Calculated properties

Ta<sub>2</sub>Sr<sub>2</sub>O<sub>7</sub> (Cmcm, no. 63); HSE06; computed direct band gap 4.50 eV; computed band gap including spin-orbit coupling 4.47 eV; density 6.99 g/cm3; E<sub>hull</sub> (compound itself excluded from the hull) -21 meV/atom; vs measured: band gap 4.6 eV
Ga<sub>2</sub>TlLi<sub>3</sub>O<sub>6</sub> (Cmc2<sub>1</sub>, no. 36); HSE06; computed direct band gap 2.24 eV; computed band gap including spin-orbit coupling 2.24 eV
AlGaMg<sub>3</sub>BaGe<sub>2</sub>O<sub>10</sub>Cl<sub>2</sub> (P2<sub>1</sub>, no. 4); HSE06; computed direct band gap 5.86 eV; density 4.12 g/cm3; E<sub>hull</sub> (compound itself excluded from the hull) 34 meV/atom
Be<sub>7</sub>Zn<sub>7</sub>AgTlS<sub>16</sub> (P1, no. 1); r2SCANh; computed direct band gap 1.83 eV; computed band gap including spin-orbit coupling 1.84 eV; density 3.94 g/cm3; E<sub>hull</sub> (compound itself excluded from the hull) 50 meV/atom
Al<sub>10</sub>Ga<sub>4</sub>Ca<sub>2</sub>Sr<sub>10</sub>O<sub>32</sub>Te (I-4, no. 82); HSE06; computed direct band gap 2.32 eV; computed band gap including spin-orbit coupling 2.13 eV
AlInO<sub>3</sub> (R3c, no. 161); HSE06; computed direct band gap 4.22 eV; computed band gap including spin-orbit coupling 4.22 eV; density 6.22 g/cm3; E<sub>hull</sub> (compound itself excluded from the hull) 67 meV/atom
AcTaO4 (I41/a); r²SCAN; computed direct band gap 5.63 eV
SnPtI<sub>6</sub> (R-3, no. 148); HSE06; computed direct band gap 0.99 eV